According to DFT (r2SCAN), Y₂Sc₃N₅ (C2/m) (biaxially strained by +2% in the (100) plane) has an a-axis lattice constant of 10.95 Å, a cell parameter along the b axis of 3.375 Å, a c-axis lattice parameter of 8.280 Å, a mass density of 4.819 g/cm^3, a mean nearest-neighbour (NN) spacing of 2.260 Å and a min. N–1NN distance of 2.186 Å.
Measurements on MgB2SnO6 (R-3) find a = 4.707, c = 14.93 Å (diffraction). At the DFT-PBE level, dolomite-type MgB₂SnO₆ shows an a-axis lattice constant of 4.766 Å, a c-axis lattice parameter of 15.15 Å, a mass density of 4.355 g/cm^3 and a mean nearest-neighbour (NN) spacing of 1.533 Å.
According to DFT-PBEsol, Cd₄SSeTe₂ (Pm) (biaxially strained by +1.2% in the (001) plane) has an a-axis lattice constant of 7.295 Å, a cell parameter along the b axis of 4.454 Å, a c-axis lattice parameter of 7.519 Å, a mass density of 5.546 g/cm^3, a mean nearest-neighbour (NN) spacing of 2.637 Å and a min. Cd–1NN distance of 2.536 Å.
At the DFT-PBEsol level, Ni₂GaAs (Pmc2₁) (biaxially strained by -2% in the (001) plane) shows an a-axis lattice constant of 3.450 Å, a cell parameter along the b axis of 5.566 Å, a c-axis lattice parameter of 5.415 Å, a mass density of 8.368 g/cm^3, a mean nearest-neighbour (NN) spacing of 2.329 Å and a min. Ga–1NN distance of 2.360 Å.
At the DFT-PBE level, cubic perovskite PbVO₃ (FM ordering) shows an a-axis lattice constant of 3.899 Å, a mass density of 8.577 g/cm^3 and a mean nearest-neighbour (NN) spacing of 2.111 Å.
In experiments on NiMn (P4/mmm), a = 2.6, c = 3.55 Å (L1_0, small primitive tetragonal cell). At the DFT-PBE level, L10 NiMn (P4/mmm) shows an a-axis lattice constant of 2.890 Å, a c-axis lattice parameter of 2.980 Å, a mass density of 7.581 g/cm^3 and a mean nearest-neighbour (NN) spacing of 2.529 Å.
At the DFT-PBE level, Cu₂Te (I4₁/amd) (remark: doubtful) shows an a-axis lattice constant of 7.469 Å and a c-axis lattice parameter of 4.489 Å.
According to DFT-PBE, Sn₂Ge₂STe₃ (Cm) (biaxially strained by +2% in the (010) plane) has an a-axis lattice constant of 7.849 Å, a cell parameter along the b axis of 4.235 Å, a c-axis lattice parameter of 14.57 Å, a mass density of 5.588 g/cm^3, a mean nearest-neighbour (NN) spacing of 2.831 Å and a min. Sn–1NN distance of 2.774 Å.